DFT results

Within r2SCAN, TlCu2InCl6 (space group No. 148) (at 1 GPa) is found to have an average volume per atom of 26.0 Å3/atom.

Within PET-OMat-S (machine-learned potential), Mg2YCo2 (space group No. 139) is found to have a C44 of 28.77 GPa, a ν_H of 0.330, a longitudinal acoustic velocity (polycrystalline average) of 4.851 km/s, an isotropic aggregate V_S of 2.446 km/s and a Debye temperature (elastic) of 309.7 K.

Within HSE06, K6B2SbAsP2 (space group No. 1) is found to have a theoretical band gap of 2.15 eV.

Within r2SCAN, NaCd2GaO4 (space group No. 121) is found to have an average volume per atom of 14.5 Å3/atom.

Experiment gives Sb2SeTe2 (R-3m) at ambient pressure a volume of 30.32 Å³/atom (302 K, diffraction). tetradymite-type Sb2SeTe2 (space group R-3m) (at 4 GPa) was studied in rVV10, where its average volume per atom equals 29.7 Å3/atom.

Ga2PSb (space group No. 26) (on the lattice of Al2PSb) was studied in r2SCAN0, where its theoretical lowest direct bandgap equals 1.680 eV.

NaAgC2 (space group P4/mmm) was studied in vdW-DF2, where its lowest optical-branch frequency at the BZ center (negative for an imaginary mode) equals 98.73 cm^-1.

Within rev-vdW-DF2, BaAuSn (space group No. 44) (remark: doubtful: it includes the strain energy of another functional's geometry) is found to have a formation enthalpy of -0.78 eV atom⁻¹.

Within PBEsol+DMFT, TiGe (space group No. 62) (on the lattice of ZrGe) is found to have a largest screened d-shell local moment in the paramagnetic phase of 0.115 μ_B, a highest instantaneous on-site magnetic moment of the d electrons of 1.657 μ_B and a m*/m_band of 1.212.

Within r2SCAN, potassium tellurate(VI) (space group No. 139) is found to have a static relative permittivity of 12.3.

Cu2Ga2STe3 (space group No. 5) was studied in r2SCANh, where its theoretical lowest direct bandgap equals 1.424 eV.

Within PET-OMAD-S (machine-learned potential), Be3ZnSeTe3 (space group No. 160) is found to have a lowest optical-branch frequency at the BZ center (negative for an imaginary mode) of 42.39 cm^-1.